Computed values

At the rVV10 level, a 2D sheet of ZnMnCl4 (C2/m, no. 12) (1L nanosheet) shows a CBM depth below vacuum of 4.72 eV.

In the lab, bulk Al (Fm-3m) shows a band gap of 0 eV (a metal, no gap). At the LDA level, the (001) surface of Al (Fm-3m) (6.1 Å film) shows a calculated VBM–CBM gap of 0.00 eV.

According to r²SCAN, the (110) surface of L10 MnGa (P4/mmm) (9.6 Å film) has a work function of 4.55 eV.

At the PBE+D3(BJ) level, Si_Ga (site 2 of 8) in ordered GaTe0.25Se0.375S0.375 (P3m1, no. 156) (1 out of 24) shows a cell parameter a of 3.787 Å, a unit-cell edge length c of 31.67 Å, a mean distance between the dopant and its 4 nearest neighbours of 2.547 Å and a ΔV_atom/V_atom of -0.324 %.

Experiment gives undoped PbS0.5Se0.5 (alloy, Fm-3m) a band gap of 0.33 eV (300 K). At the HSE06@PBE level, neutral V_S in ordered PbS0.5Se0.5 (R-3m, no. 166) (28 atoms per supercell) shows a calculated maximum bandgap in the neighbourhood of the Fermi energy of 0.737 eV and a calculated E_gap (HOMO-LUMO) of 0.737 eV.

According to PET-OMat-S (machine-learned potential), the (11-20) facet of ordered Ge0.5SiSn0.5C (P3m1, no. 156) (7.1 Å slab) has a surface energy of 0.85 J/m².

At the PBE level, PtIrO4 (Cmmm, no. 65) shows a net magnetization of 0.04 μ_B/atom.

According to PBEsol, neutral V_As (site 2 of 5) in In6PAs5 (P3m1, no. 156) (36-atom supercell, referenced to the pure elements) has an E_f of 2.45 eV.

In experiments on Fe (phase not stated), the mean surface energy is 2 J/m² (solid, at elevated temperature). According to PBE, the (001) facet of Fe (Fm-3m, no. 225) (6.8 Å slab) (remark: doubtful: it includes the strain energy of another functional's geometry) has a surface energy of 1.92 J/m².

At the MACE-MPA-0 (machine-learned potential) level, a neutral O vacancy (next to 1 Hf and 2 Zr) in Hf2ZrTiO8 (Pm) (24-atom cell, from the pure elements) shows an E_f of 4.98 eV.

According to PBEsol, the (001) facet of GaCsS2-mC16 (8.3 Å slab) has an ionization potential of 4.97 eV.

According to PBEsol, AgCoSiGe (Pmc21, no. 26) has an average distance d_avg from Ge to the 2 nearest atoms of 2.355 Å.

At the MACE-MPA-0 (machine-learned potential) level, Se substituting for S (next to 2 Zr) in CaZrS3 (Pnma) (1 in 24) shows an energy of substitution of 0.32 eV.

At the PBE0 level, Hg_Ga in GaSrLi3Te4 (P-43m, no. 215) (1 out of 4) (remark: doubtful) shows a total spin magnetic moment of the cell of 1 Bohr magnetons.

According to PBEsol, ordered In0.5Ga0.25Al0.25Sb0.25As0.75 (Pmm2, no. 25) has an average distance d_avg from As to the 4 nearest atoms of 2.563 Å.

According to PBE+D3(BJ), neutral W_Mo in ordered W0.5Mo0.5S2 (R3m, no. 160) (24-atom supercell, referenced to the pure elements) has an E_f of 0.16 eV.

At the PBE level, the (100) surface of TiGeSb (P4/nmm) (9.2 Å film) shows a density of states within about 0.2 eV of the Fermi energy of 0.712 states/eV per atom.

At the PBE level, the (110) facet of Pb4InTe5 (I4/mmm, no. 139) (12.8 Å slab) shows a density of states within about 0.2 eV of the Fermi energy of 0.155 states/eV per atom.

According to revPBE, Ni2PtCo3Fe2 (R3m, no. 160) has a density of states within about 0.4 eV of the Fermi energy of 1.054 states/eV per atom, a spin polarization near E_F of -69.06 % and a maximum site-projected spin moment of 2.797 Bohr magnetons.

According to PBE0@PBE, the (010) facet of ordered Cd0.5Zn0.5Se0.75Te0.25 (Cm, no. 8) (4.2 Å slab) has a CBM depth below vacuum of 2.83 eV.

At the optB88-vdW level, a (11-20) film of CaAl2Si2 (about 8 Å thick, with Mg for the outermost Ca) shows a CBM depth below vacuum of 4.38 eV.

At the PBE level, the (010) facet of ordered In0.75Ga0.25Sb (Cm, no. 8) (11.5 Å slab) shows a surface energy of 0.36 J/m².

According to r²SCAN, a 2D sheet of FePTe3 (C2/m, no. 12) (1L nanosheet) has a calculated min. direct gap of 0.414 eV.

At the PBE level, a thin film exposing the (010) face of ordered Hf0.5Zr0.5O2 (thickness ≈ 10 Å, indices referred to the ordered cell) shows an ionization potential of 7.03 eV.